Computed values

crystal & space group & measured & method & result \\
\hline
tetragonal FeCuSb & P4/nmm, no. 129 & - & PBE & calculated band gap 0.00 eV \\
trigonal Cs$_{5}$H$_{23}$ & P3, no. 143 & - & HSE06 & calculated least direct gap 3.43 eV \\
orthorhombic KInSn$_{2}$ & P2$_{1}$2$_{1}$2$_{1}$, no. 19 & - & r²SCAN & formation energy -0.27 eV/atom \\
cubic VSiF$_{6}$ & Fm$\bar{3}$m, no. 225 & - & r²SCAN & calculated band gap 2.74 eV \\
tetragonal LaWRu$_{4}$Ge$_{3}$ & I4mm, no. 107 & - & r²SCAN & magnetic moment 0.00 μB/atom \\
monoclinic Y$_{2}$MnFeO$_{6}$ & P2$_{1}$/c, no. 14 & - & r²SCAN & calculated least direct gap 0.50 eV \\
CaIrGe3 & I4mm & - & r²SCAN & formation energy -0.54 eV/atom \\
NaCl-type sodium hydride & - & volume 14.53 Å³/atom (diffraction) & PBE & volume 14.1 Å³/atom \\